First-principles data

r2SCAN+D3(BJ)-ATM run on NaBC (space group P63/mmc), +1.5% biaxial strain in the (0001) plane finished: cell volume per atom = 9.6 Å^3/atom
DFT-PBEsol run on beta1-Cu3Al (space group Fm-3m) finished: formation energy = -0.18 eV/atom; vs experiment: Cu3Al (phase not stated): formation enthalpy = -16.8 kcal/mol (298 K)
DFT-PBEsol run on AgCa (space group #63) finished: mean density of states in a window of roughly ±0.2 eV centred on EF = 0.568 states/eV per atom, mean Fermi velocity ⟨vF⟩ = 5.244 10⁵ m/s, direction-averaged Drude plasma frequency = 4.938 eV, directionally averaged resistivity–mean free path product = 13.39 10⁻¹⁶ Ω m²
DFT-PBEsol run on LiClF6 (space group #148) (remark: doubtful) finished: cell volume per atom = 17.0 Å^3/atom
PBEsol+DMFT run on RuMn2Si (space group #216) finished: maximum long-time d-shell magnetic moment in the paramagnetic phase = 3.120 μB, largest instantaneous d-electron local moment = 3.376 μB
HSE06+D3(BJ) run on 2H-NbS2 (space group P63/mmc), -2.4% biaxial strain in the (0001) plane finished: cell volume per atom = 16.9 Å^3/atom
PET-MAD-S 1.6 (machine-learned potential) run on NbTa2VC4 (space group #65) finished: cell volume per atom = 10.6 Å^3/atom
MACE-MPA-0 (machine-learned potential) run on WMo4C5 (space group P-6m2) finished: cell volume per atom = 10.3 Å^3/atom
DFT (LDA) run on Al3P2As (space group #44) finished: ε(0) = 10.8
DFT-PBEsol run on AlGa2As3 (space group #36) (remark: doubtful) finished: ε(0) = 13.6
DFT-r2SCAN run on B3 beryllium sulfide finished: polycrystalline Poisson's ratio ν (Hill average) = 0.213, longitudinal sound speed in the polycrystalline material = 8.964 km s⁻¹, polycrystalline shear wave velocity = 5.413 km s⁻¹, Debye temperature derived from elastic moduli = 731.3 K
DFT-PBEsol run on In2Cu2MgS5 (space group #8), (010) biaxial strain, ε = +1.5% (remark: without LO-TO splitting) finished: highest-frequency Γ mode without LO–TO splitting = 364 cm-1
MS1 run on La3AuAl3Si2 (space group P-62m) finished: cell volume per atom = 22.3 Å^3/atom
vdW-DF-cx run on AuAg2Sr (space group #160) finished: cell volume per atom = 24.0 Å^3/atom
DFT-r2SCAN run on FeSc5Se6 (space group #162) (remark: not the ground state) finished: polycrystalline shear wave velocity = 2.808 km s⁻¹, Debye temperature derived from elastic moduli = 341.0 K
DFT-PBEsol run on YZnIn2 (space group P4/mmm) finished: compression modulus = 69 GPa
rSCAN run on Al6CuRh (space group #123) finished: calculated energy gap = 0.00 eV
PET-OMAD-S (machine-learned potential) run on Cd4Mg2SeS3Te2 (space group #1) finished: cell volume per atom = 27.6 Å^3/atom
optB88-vdW run on SnAl2Ru3 (space group #164), at the lattice parameters of Fe3Al2Sn finished: mean density of states in a window of roughly ±0.2 eV centred on EF = 0.590 states/eV per atom
PET-OMat-S (machine-learned potential) run on ScHfIr2 (space group I4/mmm) finished: C44 = 79.85 GPa, polycrystalline Poisson's ratio ν (Hill average) = 0.325, longitudinal sound speed in the polycrystalline material = 4.392 km s⁻¹, polycrystalline shear wave velocity = 2.237 km s⁻¹, Debye temperature derived from elastic moduli = 288.8 K
MACE-MPA-0 (machine-learned potential) run on AgPdY2 (space group #123) (remark: without LO-TO splitting) finished: highest-frequency Γ mode without LO–TO splitting = 135 cm-1
HSE06+D3 run on 3R-gallium selenide, +0.8% [1-100] uniaxial strain (remark: doubtful: two programs disagree under rev-vdW-DF2) finished: calculated energy gap = 1.82 eV; vs experiment: unstrained GaSe (R3m): band gap = 2.1 eV (Photoluminescence)
DFT-PBEsol run on In3AgAs2S2 (space group #115) finished: compression modulus = 59 GPa
DFT-HSE06 run on Ca3S2BrCl (space group #8) finished: cell volume per atom = 27.7 Å^3/atom
DFT-r2SCAN run on chromium tetraboride (space group #71) finished: calculated energy gap = 0.00 eV
rev-vdW-DF2 run on hafnium nitride chloride (space group #59) finished: calculated energy gap = 2.16 eV; vs experiment: HfNCl (β, R-3m): band gap = 3.5 eV (indirect, approximate)
DFT-HSE06 run on molybdenum diphosphide (space group #36), -0.5% [100] uniaxial strain finished: calculated energy gap = 0.00 eV; vs experiment: unstrained MoP2 (orthorhombic Cmc21): band gap = 0 eV (metallic, no gap)
DFT-r2SCAN run on CsAlC2S6 (space group R-3) (remark: doubtful) finished: average electron effective mass = 0.74 m0
r2SCAN+rVV10 run on Ge2TiF8 (space group #12) finished: formation energy = -2.85 eV/atom
DFT-HSE06 run on Mg6CdZn2W3 (space group #69) finished: formation energy = 0.65 eV/atom
SevenNet-l3i5 (machine-learned potential) run on CaSrN4 (space group #5) finished: cell volume per atom = 14.6 Å^3/atom
PET-OMat-S+D3(BJ) (machine-learned potential) run on Y2H2ClI3 (space group #156) (remark: without LO-TO splitting) finished: highest-frequency Γ mode without LO–TO splitting = 989 cm-1